DFT results

EAM (force field) run on cubic NiMg intermetallic (Pm-3m) finished: volume = 16.7 Å³ per atom
MACE-MPA-0 (machine-learned potential) run on ZnCuRh4O8 (F-43m) finished: volume = 11.5 Å³ per atom
MACE-MPA-0 (machine-learned potential) run on monoclinic scandium indium aluminum oxide ScInAl2O6 (Cm) finished: volume = 11.9 Å³ per atom
MACE-MPA-0 (machine-learned potential) run on Sc3AlInN5 (Imm2) finished: volume = 11.2 Å³ per atom
SevenNet-l3i5 (machine-learned potential) run on tetragonal FeYAsS (P4/nmm) (remark: doubtful: it relaxed to a cell whose proportions differ from the given one's by over 8%) finished: volume = 18.3 Å³ per atom
MACE-MPA-0 (machine-learned potential) run on LiAlO2 (P41212) finished: volume = 10.9 Å³ per atom [measured: volume = 10.52 Å³/atom (diffraction)]
PBEsol run on trigonal MgGeN2 (P3m1) finished: volume = 12.0 Å³ per atom
Tersoff (force field) run on Si7C (Cm) finished: volume = 17.5 Å³ per atom